formula & space group & case & functional & remark & result & experiment \\
\hline
ordered CdSe$_{0.75}$Te$_{0.25}$ & P-4m2, no. 115 & neutral Te vacancy, 32-atom host supercell & HSE06 & doubtful & calculated largest eigenvalue gap in the neighborhood of the Fermi level 1.597 eV; calculated energy gap between occupied and unoccupied states 1.597 eV & - \\
BeV$_2$O$_6$ & C2, no. 5 & N-for-O substitution (site 3 of 3), 4.17% N substitution & HSE06 & - & calculated largest eigenvalue gap in the neighborhood of the Fermi level 2.608 eV; calculated energy gap between occupied and unoccupied states 2.608 eV; total spin moment per cell 1 μ_B; maximum spin magnetic moment on a single atom 0.696 μ_B & - \\
Fe2TiO5 & C2/c & Ta substituting for Ti, 1 in 4 & PBE0-1/3 & - & calculated largest eigenvalue gap in the neighborhood of the Fermi level 3.275 eV; calculated energy gap between occupied and unoccupied states 1.865 eV; total spin moment per cell 1 μ_B; maximum spin magnetic moment on a single atom 4.138 μ_B & Fe2TiO5 (Cmcm): band gap = 2.2 eV (n-type) \\
ZnReF$_6$ & R-3, no. 148 & Cd-for-Zn substitution, 1 of 4 replaced & LDA & - & calculated largest eigenvalue gap in the neighborhood of the Fermi level 0.969 eV; calculated energy gap between occupied and unoccupied states 0.969 eV & - \\
TiGeO$_4$ & P2/c, no. 13 & Sb-for-Ti substitution, 1 of 4 replaced & SCAN0 & - & calculated largest eigenvalue gap in the neighborhood of the Fermi level 4.319 eV; calculated energy gap between occupied and unoccupied states 0.000 eV & - \\
NaLi$_2$LaBi$_2$ & C2/m, no. 12 & Ca-for-Na substitution, 1 of 4 replaced & HISS & - & calculated largest eigenvalue gap in the neighborhood of the Fermi level 0.405 eV; calculated energy gap between occupied and unoccupied states 0.000 eV & - \\
Ba$_3$In$_2$P$_4$ & C2/c, no. 15 & Cd-for-In substitution, 1 of 8 replaced & HSE06 & - & calculated largest eigenvalue gap in the neighborhood of the Fermi level 1.742 eV; calculated energy gap between occupied and unoccupied states 0.000 eV & - \\
corundum-type Ga$_2$O$_3$ & - & Zn-for-Ga substitution, 1 of 16 replaced & HSE03 & - & calculated largest eigenvalue gap in the neighborhood of the Fermi level 3.747 eV; calculated energy gap between occupied and unoccupied states 0.000 eV; total spin moment per cell 1 μ_B; maximum spin magnetic moment on a single atom 0.109 μ_B & undoped Ga2O3 (α, corundum, R-3c): band gap = 5.1 eV \\
NaCuClI & P3m1, no. 156 & neutral Cl antisite on the I site, 36-atom host supercell & HSE06 & - & calculated largest eigenvalue gap in the neighborhood of the Fermi level 2.943 eV; calculated energy gap between occupied and unoccupied states 2.943 eV & - \\
2H-SnS$_2$ & - & Ni-for-Sn substitution, 1 of 9 replaced & DD-r²SCANH & - & calculated largest eigenvalue gap in the neighborhood of the Fermi level 1.875 eV; calculated energy gap between occupied and unoccupied states 1.875 eV & undoped SnS2 (P-3m1): band gap = 2.14 eV (300 K, optical absorption) \\
Cs$_2$H$_2$Hg$_3$OI$_8$ & P1, no. 1 & Zn-for-Hg substitution (4-fold site), 1 of 6 replaced & r²SCAN & - & calculated largest eigenvalue gap in the neighborhood of the Fermi level 2.159 eV; calculated energy gap between occupied and unoccupied states 2.159 eV & - \\
La$_5$LuO$_9$ & P3m1, no. 156 & - & HSE06 & - & calculated largest eigenvalue gap in the neighborhood of the Fermi level 5.307 eV; calculated energy gap between occupied and unoccupied states 5.307 eV & - \\